tetragonal Al1 B2 N3 (I4̄m2) | PBEsol0 | calculated VBM–CBM gap 5.19 eV
orthorhombic Si1 Ti1 (Cmmm), +1% (100) biaxial strain | PBE | average DOS within approximately ±0.2 eV of the Fermi level 0.595 states/eV per atom | strain energy 1.398 meV atom⁻¹ | mean biaxial stress (tension positive) 1.794 GPa
Ga3 Se4 Te2 Tl3, isolated sheet | LDA (remark: doubtful) | IP 5.84 eV
tetragonal Al1 N2 Sc1 (P4/mmm) | PBE | Voigt–Reuss–Hill shear modulus 167.3 GPa | E_VRH 397.4 GPa | C11 462.9 GPa | C12 44.92 GPa | C13 131.1 GPa
Mg2Zn2SeTe3 (R3m) | r2SCAN (remark: doubtful: it includes the strain energy of another functional's geometry) | formation enthalpy -0.89 eV atom⁻¹
triclinic Al1 Ga3 Li4 O8 (P1), biaxially strained by +2.4% in the (001) plane, cell otherwise fixed | HSE06@PBE | calculated lowest direct band-gap energy E_dir 5.291 eV
monoclinic S5 Se3 Sn4 (Cm) | PBE | cell volume per atom 26.0 Å³ per atom
orthorhombic Hf1 Si2 Ti1 (Pmmm) | PBEsol | formation enthalpy -0.56 eV atom⁻¹
monoclinic Na2 Nb1 O6 Ta1 (Pm) | PBEsol | calculated lowest direct band-gap energy E_dir 2.274 eV
tetragonal H4 Na2 Pt1 (I4/mmm) | r2SCAN | average electron effective mass 0.55 m_0
orthorhombic S3 Se1 Zn4 (Imm2) | rev-vdW-DF2 | density 4.671 g/cm^3 | ⟨d_NN⟩ 2.453 angstrom | a-axis lattice constant 3.532 angstrom | lattice parameter b 7.102 angstrom | length of lattice vector c 12.38 angstrom | avg. NN distance at the Zn site (5 neighbors) 2.525 angstrom
MgOsO3 (R-3) | LDA | calculated VBM–CBM gap 0.00 eV
rhombohedral Bi1 O3 Sc1 (R3c) | PBEsol | formation enthalpy -2.43 eV atom⁻¹
tetragonal Co1 Ni3 Si8 (P4/mmm), +1% (001) biaxial strain | PET-OMAD-S (machine-learned potential) | strain energy 1.740 meV atom⁻¹ | mean biaxial stress (tension positive) 2.151 GPa
InGa2Al2N5 (R3m), -2.4% biaxial strain in the (11-20) plane, other dimensions held | PBEsol | average electron effective mass 0.21 m_0
rhombohedral Ga1 N2 Sc1 (R3̄m) | PBE | C33 406.4 GPa | C44 74.38 GPa
trigonal Ga2 Ni1 Zn1 (P3̄m1), at a pressure of 4 GPa | PET-MAD-S 1.6 (machine-learned potential) (remark: without LO-TO splitting) | top zone-centre optical mode 301 1/cm
gamma-Si₃N₄ | PBEsol | a-axis lattice constant 7.744 angstrom | density 4.013 g/cm^3 | ⟨d_NN⟩ 1.806 angstrom | minimum nearest-neighbour distance for Si 1.776 angstrom [lab value: a = 7.8 Å (γ, powder, X-ray diffraction), density = 4.03 g/cm³ (γ, spinel)]
rhombohedral C1 Hf2 N3 Ti2 (R3̄m), uniaxial [0001] strain of +4.5%, laterally clamped | PBE | ⟨d_NN⟩ 2.235 angstrom | minimum distance from Ti to its nearest neighbors 2.182 angstrom | d_max from Ti to its first coordination shell 2.243 angstrom
orthorhombic Mn2 S4 Sn1 (Cmmm), -2.4% (001) biaxial strain | PBEsol | a-axis lattice constant 6.967 angstrom | lattice parameter b 9.964 angstrom | length of lattice vector c 3.657 angstrom | density 4.669 g/cm^3 | ⟨d_NN⟩ 2.505 angstrom | minimum distance from S to its nearest neighbors 2.491 angstrom [lab value: Mn2 S4 Sn1 (Cmmm): a = 7.407, b = 10.475, c = 3.667 Å (single crystal, single-crystal and powder X-ray diffraction, on the paper's own axes); unstrained Mn2 S4 Sn1 (tetragonal): density = 4.15 g/cm³ (calculated from X-ray cell)]
B1 N1 O2, isolated sheet, +1% in-plane uniaxial strain perpendicular to the shortest lattice vector | PBE0@PBE (remark: doubtful) | EA 5.82 eV
hcp Cu | GFN1-xTB (tight binding) | cell volume per atom 14.0 Å³ per atom [lab value: Cu (Fm-3m): volume = 11.49 Å³/atom (180 K, diffraction)]
trigonal As1 Hg1 Mg2 P1 (P3m1) | LDA | bulk elastic modulus 66 GPa
tetragonal Cd1 Te2 Zn1 (P4̄m2), +1.2% (110) biaxial strain | bond-order (force field) | strain energy 1.868 meV atom⁻¹ | mean biaxial stress (tension positive) 0.804 GPa
monoclinic Mo1 N2 Zr1 (C2/m), +1.6% (001) biaxial strain | PET-MAD-S 1.6 (machine-learned potential) | cell volume per atom 11.6 Å³ per atom
S1 Se1 Sn1, isolated sheet, biaxially strained in plane by +3% | GLLB-SC | calculated VBM–CBM gap 1.88 eV
orthorhombic Al2 O5 Si1 (Pnma), cell parameters taken from Ga₂SiO₅ | rSCAN | average electron effective mass 0.40 m_0
monoclinic Cd1 Mg1 Se4 Zn2 (Pm) | HSE06@PBE | calculated lowest direct band-gap energy E_dir 2.075 eV
tetragonal As2 Ca1 Pd2 (I4/mmm), -3% (001) biaxial strain | LDA | average DOS within approximately ±0.2 eV of the Fermi level 0.439 states/eV per atom
trigonal Lu1 O3 Y1 (P3m1) | PBEsol (remark: without LO-TO splitting) | top zone-centre optical mode 520 1/cm
rhombohedral Ga3 In1 O6 (R3), +1% (0001) biaxial strain | LDA | hole conductivity effective mass (directional harmonic mean) 1.583 m_0 | strain energy 2.586 meV atom⁻¹ | mean biaxial stress (tension positive) 4.338 GPa
monoclinic Li1 Nb1 O3 (P2₁/c), -3% [010] uniaxial strain | PBEsol | d_max from Li to its first coordination shell 2.312 angstrom | average transverse strain 1.171 %